Calculated properties

We ran LAK on a Zn dopant on a Pd site (site 1 of 3) in Pt₂Pd₄Si₃ (Amm2, orthorhombic) (site fraction 1/16) (remark: doubtful: it includes the strain energy of another functional's geometry) and found that its energy of substitution is 0.9 eV.
We ran DFT (LDA) on alpha-GeSe (Pnma) and found that its mean atomic volume is 22 Å^3/atom. In the lab, it shows a volume of 22.57 Å³/atom (diffraction).